{"formula": "Sn2In2Li2Sb3As", "sg": "Fmm2", "xc": "DFT (PBE)", "formation energy per atom [eV atom⁻¹]": -0.13}
{"formula": "ordered Ti0.5Zr0.5O2", "sg": "P-4m2", "xc": "DFT (PBEsol)", "formation energy per atom [eV atom⁻¹]": -3.24, "lab value": "ZrTiO4 (alloy, Pbcn): formation enthalpy -2024 kJ/mol (298.15 K, oxide-melt solution calorimetry)"}
{"formula": "ThCr2Si2-type Ru2BaAs2", "xc": "DFT (PBE)", "formation energy per atom [eV atom⁻¹]": -0.69}
{"formula": "SbB5P6", "sg": "Amm2", "xc": "optB88-vdW", "formation energy per atom [eV atom⁻¹]": 0.41}
{"formula": "tungsten molybdenum oxide (W2MoO9)", "sg": "P4/mmm", "xc": "DFT-LDA", "remark": "doubtful: it includes the strain energy of another functional's geometry", "formation energy per atom [eV atom⁻¹]": -2.49}
{"formula": "GeOHCl", "sg": "Pmm2", "xc": "BLYP", "formation energy per atom [eV atom⁻¹]": -0.86}
{"formula": "rutile RuO2", "xc": "DFT (r2SCAN)", "formation energy per atom [eV atom⁻¹]": -1.22, "lab value": "formation enthalpy -305 kJ/mol, or -1.054 eV/atom"}
{"formula": "SnGeS2", "sg": "P4/mmm", "xc": "DFT (r2SCAN)", "formation energy per atom [eV atom⁻¹]": -0.23}
{"formula": "barium zirconium tin oxide (Ba2ZrSnO6)", "sg": "P4/mmm", "xc": "DFT-LDA", "formation energy per atom [eV atom⁻¹]": -3.12}
{"formula": "tin lead silicide (Sn2Pb3Si3)", "sg": "P3m1", "xc": "SevenNet-l3i5 (machine-learned potential)", "formation energy per atom [eV atom⁻¹]": 0.32}
{"formula": "PbLi2Sb2O7", "sg": "I4/mmm", "xc": "DFT (r2SCAN)", "formation energy per atom [eV atom⁻¹]": -1.67}
{"formula": "Li4MgCdO4", "sg": "C2/m", "xc": "DFT (PBEsol)", "formation energy per atom [eV atom⁻¹]": -1.82}
{"formula": "K4HBr3", "sg": "P4/mmm", "xc": "DFT (PBEsol)", "formation energy per atom [eV atom⁻¹]": -1.41}
{"formula": "Ge2ScSb3Te4Se4", "sg": "Cm", "xc": "DFT (PBEsol)", "formation energy per atom [eV atom⁻¹]": -0.29}
{"formula": "NiRu", "sg": "P4/mmm", "xc": "PET-OMat-S (machine-learned potential)", "formation energy per atom [eV atom⁻¹]": 0.17}
{"formula": "Co4V4Ge7", "sg": "I4/mmm", "xc": "DFT (PBE)", "formation energy per atom [eV atom⁻¹]": -0.23}
{"formula": "Li2Co3SbO8", "sg": "R-3m", "xc": "DFT (PBE)", "formation energy per atom [eV atom⁻¹]": -1.45}
{"formula": "Li2BiCl5", "sg": "I4/m", "xc": "SevenNet-l3i5 (machine-learned potential)", "formation energy per atom [eV atom⁻¹]": -1.39}
{"formula": "Cu2SeCl2", "sg": "Pmmm", "xc": "rev-vdW-DF2", "formation energy per atom [eV atom⁻¹]": -0.34}
{"formula": "BiSnSbSe4", "sg": "R3m", "xc": "rSCAN", "remark": "doubtful: it includes the strain energy of another functional's geometry", "formation energy per atom [eV atom⁻¹]": -0.35}
{"formula": "Ca2ZrTiO6", "sg": "P4/mmm", "xc": "DFT (r2SCAN)", "formation energy per atom [eV atom⁻¹]": -3.41}
{"formula": "normal spinel SnZn2O4", "xc": "DFT (PBEsol)", "remark": "doubtful: it includes the strain energy of another functional's geometry", "formation energy per atom [eV atom⁻¹]": -1.49}
{"formula": "Zr2SiGeTe8", "sg": "Pmmm", "xc": "PET-OMat-S (machine-learned potential)", "formation energy per atom [eV atom⁻¹]": -0.25}
{"formula": "intermetallic Au2In3Sn", "sg": "R-3m", "case": "R-3m atomic arrangement with 50% mixed pairs", "xc": "DFT (PBEsol)", "formation energy per atom [eV atom⁻¹]": -0.24}